DFT results

Crystal & Space group & System & expt. & Theory & Remark & Computed band gap [eV] \\
\hline
Hf₅N₈Si & I4̄, #82 & - & - & DFT-LDA & - & 1.70 \\
Co₂IrSi₆ & P3̄m1, #164 & - & - & DFT (PBE) & - & 0.00 \\
P₂Pb₃Pt & P1, #1 & - & - & BLYP & - & 0.00 \\
TiNbO4 & I-4m2 & +1.6% biaxial strain in the (001) plane & - & DFT (PBE) & - & 0.00 \\
GaS & R-3m & -1.2% biaxial strain in the (0001) plane & GaS (3-layer polytype, R-3m): band gap = 2.55 eV (film, room-temperature photoluminescence) & r²SCANh & - & 2.43 \\
zirconium(IV) nitride & I4̄3d, #220 & - & Zr3N4 (cubic Th3P4 type, I-43d): band gap = 1.6 eV (direct; spectroscopy combined with theory, soft X-ray spectroscopy) & HSE06@PBE & - & 2.73 \\
Ru4Ge3Si & R3 & - & - & PBE0@PBE & doubtful: the step to a band edge, which was taken from another method's bands, may not hold here & 0.76 \\
CuInO₄Sc₂ & P6̄m2, #187 & - & - & DFT (PBEsol) & - & 0.00 \\